Simulation summary

tetragonal Ca4GdO4N (I4/m, #87); HSE06; computed band gap 2.39 eV
rhombohedral La6SiTe7 (R3, #146); r2SCAN+rVV10; volume per atom 31.7 Å3/atom
monoclinic Cu2Ti5O12 (P2/c, #13); r2SCAN+U+rVV10; computed band gap 1.64 eV
ScCuSn (F-43m); r2SCAN; volume per atom 19.8 Å3/atom
trigonal Cd2TeS (P3m1, #156); r2SCAN+rVV10; formation enthalpy -0.60 eV/atom
monoclinic Ba5Nb2O9(O2) (C2/c, #15); r2SCAN; modulus of elasticity in shear 39 GPa; Young's modulus E 100 GPa
triclinic KHC2O (P-1, #2); r2SCAN+rVV10; bulk modulus B0 41 GPa
LaScS2 (R-3m); r2SCAN; modulus of elasticity in shear 48 GPa; Young's modulus E 123 GPa
rhombohedral Ni6Ta2Mo2O17 (R32, #155); r2SCAN+U+rVV10; magnetic moment per atom 0.00 Bohr magnetons per atom
rhombohedral Lu6Zr21C26 (R-3m, #166); r2SCAN; computed band gap 0.00 eV
orthorhombic LuRhAl (Pnma, #62); r2SCAN; magnetic moment per atom 0.00 Bohr magnetons per atom
Rb2TiSi3O9 (P63/m); HSE06; formation enthalpy -2.84 eV/atom
monoclinic Sr7CrTa4V4O24 (Pc, #7); r2SCAN+U; magnetic moment per atom 0.00 Bohr magnetons per atom
RbHfAsS (P21/m); r2SCAN; magnetic moment per atom 0.00 Bohr magnetons per atom
monoclinic Lu3Ni2 (C2/m, #12); r2SCAN (remark: the magnetic order is undecided); largest atomic magnetic moment 0.04 Bohr magnetons; saturation magnetic polarisation Js 0.03 T; abs((N_↑ − N_↓)/(N_↑ + N_↓)) at EF 15 %; lowest energy among non-FM spin configurations, referenced to FM 4 meV per magnetic atom
orthorhombic Ti12Si17As7 (Amm2, #38); r2SCAN; computed band gap 0.00 eV
monoclinic CsAsS3 (C2/m, #12); r2SCAN+rVV10; computed band gap 1.74 eV
tetragonal Mg2Cu (I4/mcm, #140), slab: large; RPBE; DFT (RPBE) adsorption energy for H* -0.14 eV
monoclinic ThSiC2 (P21/c, #14); HSE06; computed band gap 1.52 eV
rhombohedral NaIrO3 (R-3, #148); r2SCAN; bulk modulus B0 91 GPa
antifluorite Be2C; r2SCAN; volume per atom 6.7 Å3/atom; vs observed: volume = 6.77 Å³/atom (diffraction)
AuHf4Te8 (P-3m1), (0001) surface; r2SCAN; specific surface energy 0.11 J m-2
orthorhombic YAgF4 (Pnma, #62); derived from HSE06, and from the study of self-trapping (r2SCAN, with the carrier's self-interaction removed), with any spin-orbit correction; computed separation of the self-trapped hole level from the CBM (any SOC correction included in the gap) 1.17 eV
tetragonal K5Na24Cu (I-42m, #121); r2SCAN; volume per atom 42.1 Å3/atom